Simulation summary

At the r2SCAN+rVV10 level, AuSn2SiAs3 in P1, no. 1 shows a density of 7.04 g cm⁻³, a signed distance to the hull of all other phases (positive above) of 50 meV atom⁻¹, a crystal binding energy relative to isolated atoms of 3.61 eV/atom and a density of states at the Fermi level of 0.26 per eV per atom.
According to r2SCAN+U, CuO in C2/c has an energy by which the lowest altermagnetic ordering is favored over its best non-AM competitor of 4.4 meV per magnetic atom, an average altermagnetic (AM) splitting of opposite-spin bands of 0.077 eV and a largest altermagnetic band splitting of 0.43 eV.
According to r2SCAN+rVV10, CaAuBi in P63/mmc, no. 194 has a V/N of 26.7 Å^3/atom. When CaAuBi (F-43m) is measured, the volume is 26.80 Å³/atom (diffraction).
At the r²SCAN level, Pb4Zr3TiO12 in I4mm shows a net spin moment of 0.00 μ_B/atom.
According to HSE, GdBiO3 in P63cm, no. 185 has a calculated energy band gap of 2.88 eV. Experiment gives GdBiO3 (fluorite-type cubic, Fm-3m) a band gap of 2.25 eV (powder, UV-Vis diffuse reflectance).
At the r2SCAN+rVV10 level, MgAl2(CN2)4 in R-3m, no. 166 shows a density of 2.32 g cm⁻³, a signed distance to the hull of all other phases (positive above) of 155 meV atom⁻¹ and a crystal binding energy relative to isolated atoms of 5.75 eV/atom.
At the LDA against the same mixture relaxed again level, LaYCo2Ni6B2 in P6/mmm, no. 191 (compare: mixture) shows a LDA decomposition energy (compound minus competing-phase mixture) of 25 meV atom⁻¹.
At the r²SCAN level, Ba3SrMg2Ir2O12 in Pn-3m shows a formation enthalpy of -2.31 eV/atom.
At the r²SCAN level, TiCr2GaC2 in P63/mmc, no. 194 shows an incompressibility of 175 GPa.
At the r²SCAN level, CuF in Fm-3m, no. 225 (remark: the magnetic order is undecided) shows a net spin moment of 0.03 μ_B/atom.
According to r²SCAN, K2O in P42/mnm, no. 136 has a V/N of 25.6 Å^3/atom. When K2O (Fm-3m) is measured, the volume is 22.22 Å³/atom (diffraction).
According to r2SCAN+rVV10, Sn2MoTe5 in P3 has a formation enthalpy of -0.24 eV/atom.
At the r2SCAN+rVV10 level, InSe in C2/m, no. 12 shows a V/N of 29.2 Å^3/atom.
At the r2SCAN+rVV10 level, Ga3P4 in P1, no. 1 shows a formation enthalpy of -0.40 eV/atom.
According to r2SCAN+U, NiInO3 in Cc, no. 9 has a density of 6.59 g cm⁻³, a signed distance to the hull of all other phases (positive above) of 110 meV atom⁻¹ and a density of states at the Fermi level of 0.02 per eV per atom.
According to r2SCAN+rVV10, Ag2CoGe2Te5 in R-3m has a density of 7.25 g cm⁻³, a signed distance to the hull of all other phases (positive above) of 111 meV atom⁻¹, a crystal binding energy relative to isolated atoms of 3.20 eV/atom and a density of states at the Fermi level of 0.23 per eV per atom.